formula	symmetry	system	functional	remark	computed band gap [eV]	lab value
(110) rock-salt PbSe surface	No. 225	8.6 Å film	WC	-	1.06	bulk PbSe (Fm-3m): band gap = 0.26 eV (295 K, optical absorption edge)
(010) InSe surface	No. 58	22.2 Å film	HSEsol	-	0.00	bulk InSe (phase not stated): band gap = 1.32 eV (0 K)
MnCu	R-3m	(11-20) surface, 7.7 Å film	GGA-PBE	not the ground state	0.00	-
(100) RbAuS surface	No. 63	16.5 Å film	r²SCAN	-	2.27	-
ordered Al₀.₇₅Ga₀.₂₅P	No. 8	-	PBE0@PBE	-	3.04	-
ZrGeO4	C2/m	-	r²SCAN	-	4.46	-
(11-20) ordered ZnSe₀.₅Te₀.₅ surface	No. 156	6.3 Å film	HSE06@PBE	-	2.84	bulk ZnSe0.5Te0.5 (alloy, F-43m): band gap = 2.12 eV
(11-20) Si₂CGe surface	No. 156	7.0 Å film	GGA-PBEsol	doubtful: the gap is so narrow that the bands may be crossed or inverted	0.02	-